Q: What does DFT (PBEsol) give for MgO (-2.4% biaxial strain in the (111) plane)?
A: The Poisson's ratio (Voigt–Reuss–Hill average) is 0.198, the longitudinal wave speed cL in a polycrystal is 9.995 km s⁻¹, the vt (polycrystal) is 6.131 km s⁻¹ and the ΘD (elastic) is 968.6 K.
Experiment gives MgO (periclase, Fm-3m) a longitudinal speed of sound of 9.7 km/s (298 K, VRH aggregate from single-crystal moduli). Experiment gives unstrained MgO (Fm-3m) a Poisson's ratio of 0.173 (treated as isotropic solid) and a Debye temperature of 950 K (from elastic constants, approximate value). Experiment gives unstrained MgO (rock salt, Fm-3m) a transverse speed of sound of 6.014 km/s (300 K, Hill average of single-crystal constants, ultrasonic pulse).

Q: What does DFT (PBEsol) give for cubic CdF2?
A: The Poisson's ratio (Voigt–Reuss–Hill average) is 0.368, the longitudinal wave speed cL in a polycrystal is 4.887 km s⁻¹, the vt (polycrystal) is 2.232 km s⁻¹ and the ΘD (elastic) is 317.8 K.
As measured, it has a Poisson's ratio of 0.358 (fluorite, 295 K, Hill average of single-crystal constants, ultrasonic pulse), a longitudinal speed of sound of 4.829 km/s (fluorite, 295 K, Hill average of single-crystal constants, ultrasonic pulse), a transverse speed of sound of 2.274 km/s (fluorite, 295 K, Hill average of single-crystal constants, ultrasonic pulse) and a Debye temperature of 317 K (CaF2 type, 298 K, diffraction, X-ray Debye-Waller factors).

Task: estimate the DFT (PBEsol) result for CsAu (space group Pm-3m) (-2.4% biaxial strain in the (110) plane).
Answer: Poisson's ratio (Voigt–Reuss–Hill average) 0.291, longitudinal wave speed cL in a polycrystal 1.937 km s⁻¹, vt (polycrystal) 1.053 km s⁻¹ and ΘD (elastic) 107.3 K
As measured, unstrained CsAu (CsCl type, Pm-3m) has a Debye temperature of 72 K (from Moessbauer data, at 1 bar, Au-197 Moessbauer).

Task: estimate the DFT (PBEsol) result for rock-salt InN (space group Fm-3m).
Answer: Poisson's ratio (Voigt–Reuss–Hill average) 0.255, longitudinal wave speed cL in a polycrystal 6.117 km s⁻¹, vt (polycrystal) 3.507 km s⁻¹ and ΘD (elastic) 498.9 K
In experiments on InN (wurtzite, P63mc), the Debye temperature is 660 K (calorimetric, calorimetry).

Q: What does DFT (PBEsol) give for AlAs?
A: The Poisson's ratio (Voigt–Reuss–Hill average) is 0.267, the empirically estimated Vickers hardness is 5.996 GPa, the longitudinal wave speed cL in a polycrystal is 5.807 km s⁻¹, the vt (polycrystal) is 3.273 km s⁻¹ and the ΘD (elastic) is 382.2 K.
Experimentally, it has a Poisson's ratio of 0.26 (zincblende), a Vickers hardness of 5 GPa (zincblende), a longitudinal speed of sound of 5.7 km/s (approximate, derived from GaAs/AlAs superlattice line frequencies with elastic model, along growth axis, Raman folded acoustic phonons) and a Debye temperature of 417 K (sphalerite).

Q: What does DFT (PBEsol) give for rock-salt NaI?
A: The Poisson's ratio (Voigt–Reuss–Hill average) is 0.273, the longitudinal wave speed cL in a polycrystal is 2.781 km s⁻¹, the vt (polycrystal) is 1.554 km s⁻¹ and the ΘD (elastic) is 160.8 K.
Measurements on NaI (Fm-3m) find a Poisson's ratio of 0.27 (cubic, polycrystal, 293 K), a longitudinal speed of sound of 2.731 km/s (NaCl structure, polycrystal, derived from elastic constants and density, VRH average), a transverse speed of sound of 1.518 km/s (NaCl structure, polycrystal, derived from elastic constants and density, VRH average) and a Debye temperature of 164 K (cubic, single crystal).

Task: estimate the DFT (PBEsol) result for B2 NiAl.
Answer: Poisson's ratio (Voigt–Reuss–Hill average) 0.295, longitudinal wave speed cL in a polycrystal 6.832 km s⁻¹, vt (polycrystal) 3.682 km s⁻¹ and ΘD (elastic) 538.6 K
In experiments on NiAl (Pm-3m), the Poisson's ratio is 0.31 (CsCl type (B2)).

Q: What does DFT (PBEsol) give for Heusler ZrAu2In (space group Fm-3m)?
A: The Poisson's ratio (Voigt–Reuss–Hill average) is 0.397.

Q: What does DFT (PBE) give for NaH (space group Fm-3m) (at 12 GPa)?
A: The Poisson's ratio (Voigt–Reuss–Hill average) is 0.274, the longitudinal wave speed cL in a polycrystal is 7.561 km s⁻¹, the vt (polycrystal) is 4.221 km s⁻¹ and the ΘD (elastic) is 638.7 K.

Q: What does DFT (PBEsol) give for zinc-blende CdS (-0.75% biaxial strain in the (111) plane)?
A: The Poisson's ratio (Voigt–Reuss–Hill average) is 0.377, the longitudinal wave speed cL in a polycrystal is 4.214 km s⁻¹, the vt (polycrystal) is 1.875 km s⁻¹ and the ΘD (elastic) is 216.6 K.
Experiment gives unstrained CdS (P63mc) a Poisson's ratio of 0.38 and a transverse speed of sound of 1.8 km/s (300 K). Experiment gives unstrained CdS (hexagonal, point group 6mm, P63mc) a longitudinal speed of sound of 4500 m/s, or 4.5 km/s (single crystal, extensional mode). Experiment gives unstrained CdS (wurtzite, P63mc) a Debye temperature of 219.32 K (from elastic constants).

Q: What does DFT (PBEsol) give for KF (space group Fm-3m)?
A: The Poisson's ratio (Voigt–Reuss–Hill average) is 0.272, the longitudinal wave speed cL in a polycrystal is 4.759 km s⁻¹, the vt (polycrystal) is 2.665 km s⁻¹ and the ΘD (elastic) is 332.7 K.
Experimentally, it has a Poisson's ratio of 0.274 (298 K), a longitudinal speed of sound of 4.64 km/s (298 K), a transverse speed of sound of 2.549 km/s (rock salt, 300 K, Hill average of single-crystal constants, ultrasonic pulse) and a Debye temperature of 336 K (measured at about half the Debye temperature).

Q: What does DFT (PBEsol) give for NbO (space group Pm-3m)?
A: The Poisson's ratio (Voigt–Reuss–Hill average) is 0.246, the longitudinal wave speed cL in a polycrystal is 8.078 km s⁻¹, the vt (polycrystal) is 4.689 km s⁻¹ and the ΘD (elastic) is 671.6 K.
Experiment gives it a Debye temperature of 657 K (ordered defect NaCl, calorimetric, extrapolated to 0 K).

Task: estimate the DFT (PBEsol) result for ScAu (space group Pm-3m).
Answer: Poisson's ratio (Voigt–Reuss–Hill average) 0.348, longitudinal wave speed cL in a polycrystal 3.997 km s⁻¹, vt (polycrystal) 1.932 km s⁻¹ and ΘD (elastic) 242.9 K

Task: estimate the DFT (PBEsol) result for diamond cubic Sn (at 6 GPa).
Answer: Poisson's ratio (Voigt–Reuss–Hill average) 0.354, longitudinal wave speed cL in a polycrystal 3.973 km s⁻¹, vt (polycrystal) 1.887 km s⁻¹ and ΘD (elastic) 200.4 K
In experiments on Sn (I41/amd) at ambient pressure, the Poisson's ratio is 0.34 (298 K), the longitudinal speed of sound is 3390 m/s (polycrystal) and the transverse speed of sound is 1670 m/s (298 K, rolled). In experiments on Sn (gray, Fd-3m) at ambient pressure, the Debye temperature is 210 K (calorimetric, low-temperature limit).

Q: What does DFT (PBEsol) give for B2 CsCl (at 3 GPa)?
A: The Poisson's ratio (Voigt–Reuss–Hill average) is 0.275, the longitudinal wave speed cL in a polycrystal is 3.506 km s⁻¹, the vt (polycrystal) is 1.954 km s⁻¹ and the ΘD (elastic) is 208.6 K.
Experiment gives CsCl (CsCl structure, Pm-3m) at ambient pressure a transverse speed of sound of 1.585 km/s (polycrystal, derived from elastic constants and density, VRH average). Experiment gives CsCl (CsCl type, Pm-3m) at ambient pressure a longitudinal speed of sound of 2.82 km/s (286 K, Hill average from single-crystal constants, ultrasonic pulse). Experiment gives CsCl (Pm-3m) at ambient pressure a Debye temperature of 159 K (from elastic constants). Experiment gives CsCl (cubic, Pm-3m) at ambient pressure a Poisson's ratio of 0.27 (293 K, polycrystal average from single-crystal data).

Q: What does DFT (PBEsol) give for Hf3BPb (space group Pm-3m)?
A: The Poisson's ratio (Voigt–Reuss–Hill average) is 0.264, the longitudinal wave speed cL in a polycrystal is 4.146 km s⁻¹, the vt (polycrystal) is 2.349 km s⁻¹ and the ΘD (elastic) is 291.1 K.